Within HSEsol, In16TlSe7S16 (space group Pmm2, No. 25) is found to have a computed bandgap of 1.00 eV.

CuB2O4 (space group P2_1/c, No. 14) was studied in r²SCAN, where its computed direct band gap equals 1.79 eV. Measurements on CuB2O4 (I-42d) find an optical gap of 3.8 eV (onset of charge-transfer absorption; weaker crystal-field absorption at 1.35-2.5 eV).

Within r²SCAN, the (010) surface of PdTeO4 (space group Cmmm) is found to have a work function φ of 6.21 eV.

Within r²SCAN, B4C (space group Cm, No. 8) is found to have a mass per unit volume of 2.54 g/cm³, an energy relative to competing phases of -41 meV atom⁻¹ and a cohesive energy Ec of 6.58 eV per atom. Measurements on B4C (R-3m) find a density of 2.52 g/cm³ (rhombohedral) and a cohesive energy of 3020 kJ/mol.

the (2 2 1) Al2TaTi surface (space group P4/mmm, No. 123) was studied in r²SCAN, where its specific surface energy equals 2.22 J/m^2.

Within r²SCAN, Pd4Cu5Zn (space group R3m) is found to have a formation energy from the elements of -0.21 eV per atom.

Within a learned potential, on slabs that it relaxed and DFT didn't, CaCuF4 (space group I4/mcm) is found to have an average surface energy of the equilibrium crystal shape from slabs relaxed with a machine-learned potential rather than DFT of 0.71 J/m^2, a surface area share of the dominant form in the equilibrium morphology (slabs relaxed by ML potential, not DFT) of 50 %, a flatness of the Wulff construction from slabs optimized with a machine-learned interatomic potential and not with DFT of 1, an elongation of the equilibrium crystal shape from slabs relaxed with a machine-learned potential rather than DFT of 1.09 and a sphericity Ψ of the Wulff construction from slabs optimized with a machine-learned interatomic potential and not with DFT of 0.94.

Li8Th3HfTe12 (space group C2) was studied in r²SCAN, where its mass per unit volume equals 5.86 g/cm³, its energy relative to competing phases equals 8 meV atom⁻¹ and its cohesive energy Ec equals 3.92 eV per atom.

An oxygen interstitial defect in Zr5Ge4 (space group P4_12_12, No. 92) was studied in r²SCAN, where its binding energy of a single interstitial O atom equals 3.59 eV, its effective volume of one added oxygen atom equals 8.1 Å3 and its change in total magnetic moment of the cell on adding one O atom equals 0.00 μ_B.

Within r²SCAN, Ga2Zr5Sc3C5Br (space group R3m, No. 160) is found to have a mass per unit volume of 5.64 g/cm³, an energy relative to competing phases of 43 meV atom⁻¹, a cohesive energy Ec of 6.31 eV per atom and a DOS at EF of 0.30 per eV per atom.

Within r2SCAN+rVV10, TiS2 (space group Pnma, No. 62) is found to have a bulk modulus of 47 GPa. In the lab, TiS2 (P-3m1) shows a bulk modulus of 45.9 GPa (by x-ray diffraction under pressure).

The (401) surface of LiTl3Ag2Mg2Hg2S10 (space group C222) was studied in r²SCAN, where its specific surface energy equals 0.44 J/m^2.

Within r²SCAN, Rh3YO6 (space group P2_12_12_1, No. 19) is found to have a net magnetization of 0.00 μB/atom.

AcY4BaO8 (space group Pmn2_1, No. 31) was studied in r²SCAN, where its surface energy of the most stable facet and termination equals 0.58 J/m^2 and its work function of the most stable termination of the lowest-energy surface equals 1.92 eV.

Within r²SCAN, the (3 1 0) Pt7Ni3 surface (space group C2/m, No. 12) is found to have a work function φ of 5.18 eV.

Within r²SCAN, the (112) surface of ScTaC2 (space group Pnma) is found to have a H adsorption energy (r2SCAN) of -1.04 eV, a Cl adsorption energy (r2SCAN) of -2.75 eV and a r2SCAN-calculated ΔΔE_ads(H − Cl) of 1.71 eV.

Within r²SCAN, VNaO3 (space group Pbcn, No. 60) is found to have a mass per unit volume of 2.90 g/cm³, an energy relative to competing phases of -45 meV atom⁻¹ and a cohesive energy Ec of 5.36 eV per atom. In the lab, VNaO3 (β, metamunirite, Pnma) shows a density of 2.92 g/cm³ (calculated from unit cell, X-ray).

Rb2MgBr4 (space group I4/mmm) was studied in DD-r2SCANH with spin-orbit coupling, where its computed bandgap equals 6.83 eV.

Within r²SCAN, interstitial H in Mn3Co20B6 (space group Fm-3m) (remark: in a cell of 29 atoms) is found to have a binding energy of a single interstitial H atom of -0.19 eV and an effective volume of one added hydrogen atom of 1.5 Å3.

the (1 1 0) PbSi9O20 surface (space group I-4, No. 82) was studied in r²SCAN (remark: may be polar), where its specific surface energy equals 1.58 J/m^2.

Within r²SCAN, EuCa3Cl4F4 (space group P4mm, No. 99) is found to have an elastic shear modulus of 29 GPa and an elastic modulus (E) of 75 GPa.

Within r²SCAN, Na2CaSi3B3 (space group P63/mcm) is found to have a bulk modulus of 83 GPa.

1T-TaSe2 (space group P-3m1) was studied in r2SCAN+rVV10, where its net magnetization equals 0.00 μB/atom.

the (0001) Sr4GeSi surface (space group R-3m, No. 166) was studied in the study of adsorption in HSE06+D4 (starting from r2SCAN's structures), where its energy of adsorption of sulfur from D4-corrected HSE06 equals -2.17 eV.

Within HSE, Rb2GeO3 (space group Cmc2_1, No. 36) is found to have a computed bandgap of 4.63 eV.

SnCa2S4 (space group Pbam, No. 55) was studied in r2SCAN+rVV10, where its net magnetization equals 0.00 μB/atom.

Ca14SnGe17O48 (space group P1) was studied in r²SCAN, where its formation energy from the elements equals -2.39 eV per atom.

Pd6PrCa (space group P4/mmm, No. 123) was studied in r²SCAN, where its elastic shear modulus equals 44 GPa and its elastic modulus (E) equals 117 GPa.

Within r²SCAN, the (1 1 0) NiMo4C2 surface (space group I4/mmm, No. 139) (spin-restricted) is found to have a work function φ of 4.54 eV.

the (01-12) GaIn2Ni2 surface (space group P-3m1, No. 164) (spin-restricted) was studied in GGA-PBEsol, where its work function φ equals 4.65 eV.

Within evGW0 from r2SCAN, TiCaLi2O4 (space group I-42m, No. 121) is found to have an Eg^dir (evGW₀) of 7.84 eV.

Within r2SCAN+U, Ti2CeO6 (space group C2/m, No. 12) is found to have a volume of 12.5 Å³ per atom. As measured, Ti2CeO6 (C2/c) has a volume of 12.28 Å³/atom (diffraction).